First-principles data

1. C40 chromium disilicide (P6222, No. 180), (0001) facet, 10.5 Å film: LDA E_vac − EF 4.50 eV; vs lab value: CrSi2 (P6222): work function = 3.9 eV (approximate mid-value of reported values)
2. hexagonal Ti3Co2Al3 (P-62m, No. 189), neutral antisite Ti on the Al sublattice, 24-atom cell, from the pure elements: HSE06 (remark: doubtful: it includes the strain energy of another functional's geometry) formation energy 1.85 eV
3. TiVO4, (110)-oriented film, about 14 Å thick ({112} on the underlying tetragonal axes), with S for the outermost O: r2SCAN (remark: doubtful: so small a gap may close between the k-points) calculated VBM–CBM gap 0.10 eV
4. trigonal diyttrium carbide (P-3m1, No. 164): r2SCAN heat of formation -0.44 eV atom⁻¹
5. TiCo2Al2 (R3m), Au substituting for Co (next to 6 Al and 6 Co), 1 in 14: PBEsol mean density of states in a window of roughly ±0.4 eV centred on EF 0.972 states/eV per atom, spin polarization near EF -13.91 %, total spin magnetic moment of the cell 6.869 Bohr magnetons, maximum site-projected spin moment 0.706 Bohr magnetons
6. HfTiGe4 (C2/m), (110) surface, 5.9 Å film: optB88-vdW E_vac − EF 4.13 eV
7. SrPdF6 (R-3m), O substituting for F, 1 in 24: B3LYP calculated width of the largest electronic gap close to EF 3.717 eV, calculated gap between the highest occupied and lowest unoccupied levels 3.717 eV, total spin magnetic moment of the cell 1 Bohr magnetons, maximum site-projected spin moment 0.840 Bohr magnetons
8. tetragonal RbK2PtO4 (I-4m2, No. 119), (100) facet, 15.8 Å film: r2SCAN+D3(BJ)-ATM E_vac − EF 4.58 eV
9. monoclinic Ag7Cu2 (C2/m, No. 12), neutral Ag-site vacancy (site 3 of 4), 36-atom cell, Cu-rich: PBEsol formation energy 1.16 eV
10. monoclinic Sn2Pt2SSe7 (Cm, No. 8), 2D sheet, 2 layers: HSE06 me* 0.60 m₀
11. AgIn3Sn2S8 (R3m): r2SCAN+rVV10 (remark: doubtful: the average over energy may be far from the value at the Fermi level itself, and can even change the other way) mean density of states in a window of roughly ±0.4 eV centred on EF 0.077 states/eV per atom
12. NaInSi2O6 clinopyroxene, (001) facet, 7.7 Å film: r2SCAN γ_surf 1.43 J m-2
13. rhombohedral magnesium cyanamide (R-3m, No. 166), substitutional Se impurity at the N site, 1 in 32: LDA total spin magnetic moment of the cell 1 Bohr magnetons, maximum site-projected spin moment 0.223 Bohr magnetons
14. Ta2W5Mo (Pbam), neutral W vacancy (site 1 of 3), 32-atom cell: r2SCAN mean density of states in a window of roughly ±0.4 eV centred on EF 0.512 states/eV per atom
15. SrMg2F6 (P-31m): PBEsol me* 0.53 m₀
16. Pb2SeTe (I41/amd): r2SCAN E_onset (α = 10 μm⁻¹) 1.594 eV, reflectivity at 589 nm 59.74 %, optical constant n at 589 nm 6.688, optical constant k at λ = 589 nm 2.708, optical constant n at 193 nm 1.073, optical constant k at λ = 193 nm 1.181
17. rhombohedral BaAuZnIn (R3m, No. 160): BEEF-vdW mean density of states in a window of roughly ±0.4 eV centred on EF 0.658 states/eV per atom
18. monoclinic V2Pt3Se5Te5 (Cm, No. 8), 2D sheet, 1 layer: HSE06+D3(BJ) calculated VBM–CBM gap 0.00 eV
19. monoclinic Ta2NbW4 (Cm, No. 8), substitutional vanadium impurity at the Ta site (8-fold site), 1 in 8: r2SCAN a-axis length 4.557 angstrom, length of lattice vector b 3.194 angstrom, c-axis lattice parameter 16.07 angstrom, average nearest-neighbor distance at the 8-coordinate dopant site 2.759 angstrom, change in cell volume per atom -0.881 %
20. MgIr8, (110)-oriented film, about 12 Å thick ({100} on the underlying cubic axes), with Co for the outermost Ir: PBEsol mean density of states in a window of roughly ±0.2 eV centred on EF 1.384 states/eV per atom, spin polarization near EF -31.51 %, maximum site-projected spin moment 1.792 Bohr magnetons
21. monoclinic NbCrTe5 (P21/m, No. 11), (001) facet, 20.1 Å film: HISS magnetic moment 0.42 μ_B/atom
22. tetragonal BaPdGeSi2 (I4mm, No. 107), substitutional As impurity at the Ge site, 1 in 5: PBEsol mean density of states in a window of roughly ±0.4 eV centred on EF 0.327 states/eV per atom
23. orthorhombic BaPtPdAl2 (Cmme, No. 67): HSE06 mean density of states in a window of roughly ±0.2 eV centred on EF 0.534 states/eV per atom
24. TiIr, (010)-oriented film, about 8 Å thick ({110} on the underlying tetragonal axes), with Pt for the outermost Ir: PBEsol mean density of states in a window of roughly ±0.2 eV centred on EF 1.274 states/eV per atom
25. 2H beta-CuCNS, substitutional Se impurity at the C site, 1 in 8: LDA calculated width of the largest electronic gap close to EF 1.297 eV, calculated gap between the highest occupied and lowest unoccupied levels 0.470 eV; vs lab value: undoped CuCNS (P63mc): band gap = 3.6 eV
26. monoclinic ZrICl (C2/m, No. 12), 2D sheet, 2 layers: HISS E_vac − E_CBM 3.37 eV
27. orthorhombic NaBa2Sr2Ta3O12 (Fmmm, No. 69): PBEsol me* 0.74 m₀
28. tetragonal Ir2AgZn9 (P4/mmm, No. 123), substitutional Cd impurity at the Zn site (site 1 of 4), 1 in 36: PBEsol substitution energy 0.23 eV
29. cubic Rh2CuAl (Fm-3m, No. 225), (110) facet, 4.2 Å film: HSE06 calculated VBM–CBM gap 0.00 eV
30. monoclinic LaLu5Nb2O14 (C2/m, No. 12): r2SCAN (remark: doubtful: the cell and its end members may not have kept one structure) La3NbO7–Lu3NbO7 mixing energy (Cmcm endmembers as reference) -23.89 meV per atom
31. orthorhombic Au2Ag6Sb (Immm, No. 71), (010) facet, 4.3 Å film: HISS calculated VBM–CBM gap 0.00 eV
32. Tl2MnCl2Br4 (I4/mmm), neutral Cl interstitial, 36-atom cell, from the pure elements: PBEsol (remark: doubtful: the cell's symmetry or starting geometry may have kept it from a lower structure) formation energy 1.49 eV